First-principles data

According to vdW-DF-C09, RuMoTi2 (Fm-3m) has a density of states within about 0.2 eV of the Fermi level of 0.953 states/eV per atom, a mean Fermi velocity of 4.819 10⁵ m/s, a shear modulus (Hill average) of 74.84 GPa, a Young's modulus (Hill average) of 201.5 GPa, an elastic constant C11 of 358.0 GPa and an elastic constant C12 of 149.2 GPa. At the hybrid DFT (HSE06) level, Al5N2P2Sb (R3m) (+0.75% uniaxial strain along [11-20]) (remark: doubtful) shows a density of states within about 0.2 eV of the Fermi level of 0.147 states/eV per atom. According to hybrid DFT (HSE06), Co3Al2Ge2 (Immm) (+0.5% biaxial strain in the (100) plane) has a density of states within about 0.2 eV of the Fermi level of 0.261 states/eV per atom, an energy relative to the unstrained cell of 0.494 meV/atom and a mean in-plane stress, positive in tension of 1.484 GPa. According to hybrid DFT (HSE06), In2ZrY (Fm-3m) has a density of states within about 0.2 eV of the Fermi level of 1.006 states/eV per atom and a mean Fermi velocity of 3.502 10⁵ m/s. According to DFT (PBEsol), Hg2SrO3 (Immm) has a density of states within about 0.2 eV of the Fermi level of 0.219 states/eV per atom. At the DFT (PBEsol) level, Al3Cu2NiScY2 (Amm2) shows a density of states within about 0.2 eV of the Fermi level of 0.795 states/eV per atom. According to DFT (r2SCAN), LaMg2Ca (Fm-3m) has a density of states within about 0.2 eV of the Fermi level of 0.861 states/eV per atom, a mean Fermi velocity of 3.847 10⁵ m/s, a Drude plasma energy (mean over directions) of 3.736 eV and a resistivity times mean free path, ρλ (mean over directions) of 13.93 10⁻¹⁶ Ω m². At the HSE12s level, SnLa4Ge3 (Cm) (-3% biaxial strain in the (010) plane) shows a density of states within about 0.2 eV of the Fermi level of 0.758 states/eV per atom, an energy relative to the unstrained cell of 24.96 meV/atom and a mean in-plane stress, positive in tension of -4.764 GPa. At the DFT (r2SCAN) level, ZrMoC2 (P63/mmc) shows a density of states within about 0.2 eV of the Fermi level of 0.033 states/eV per atom. According to hybrid DFT (HSE06), PtAuMoTa (Pmmm) (on the lattice of TaMoRhPt) has a density of states within about 0.2 eV of the Fermi level of 0.743 states/eV per atom and a mean Fermi velocity of 4.104 10⁵ m/s. According to DFT (r2SCAN), PtNi (R-3m) (on the lattice of RuPt) has a density of states within about 0.2 eV of the Fermi level of 1.162 states/eV per atom, a mean Fermi velocity of 3.556 10⁵ m/s, a spin polarisation near the Fermi level of -66.13 % and a largest spin moment on one atom of 0.974 μB. Measurements on unstrained Ni0.5Pt0.5 (alloy, Fm-3m) find an ordered moment of 0.28 μB (for Ni, magnetic diffuse neutron scattering). According to DFT (PBEsol), double perovskite ErBa2SbO6 has a density of states within about 0.2 eV of the Fermi level of 0.898 states/eV per atom, a spin polarisation near the Fermi level of -100 % and a largest spin moment on one atom of 2.842 μB.